Simulation summary

HSE06 predicts that tetragonal CuLaSi (I-4m2, tetragonal) (remark: doubtful: it includes the strain energy of another functional's geometry) has a formation energy of -0.61 eV per atom.

MACE-MPA-0 (machine-learned potential) predicts that tetragonal NiSi3Ta8 (P422, tetragonal) has a bulk modulus of 237 GPa.

PET-MAD-S 1.6+D3(BJ) (machine-learned potential) gives rhombohedral ordered Mg0.8Hg0.2S0.4Se0.6 (R3m, rhombohedral) (under +2.4% shear between [11-20] and [0001]) an energy relative to the unstrained cell of 0.838 meV/atom and a shear stress of 0.415 GPa.

PBEsol+SOC predicts that CrFeB2 (Amm2) has a calculated band gap of 0.00 eV.

PBEsol predicts that cubic rubidium lithium sulfate (RbLiSO4) (F-43m, cubic) has a lowest optical phonon at the zone centre (negative if imaginary) of -91.00 cm⁻¹, a mean electronic relative permittivity of 2.208, a long-wavelength refractive index (mean over directions) of 1.486 and a birefringence (extraordinary less ordinary index) of 0.000.

r2SCAN gives CsRbHOCl (P1) (+1.5% biaxial strain in the (001) plane, other dimensions held) an energy relative to the unstrained cell of 1.607 meV/atom and a mean in-plane stress, positive in tension of 0.602 GPa.

rSCAN predicts that orthorhombic ordered Mg0.75Hg0.25O (Pmm2, orthorhombic) (remark: doubtful: it includes the strain energy of another functional's geometry) has a formation energy of -2.19 eV per atom.

MS-PBEl gives hexagonal boron arsenide (BAs) (P63/mmc, hexagonal) a volume of 12.3 Å³ per atom. Experimentally, BAs (F-43m) has a volume of 13.63 Å³/atom (diffraction).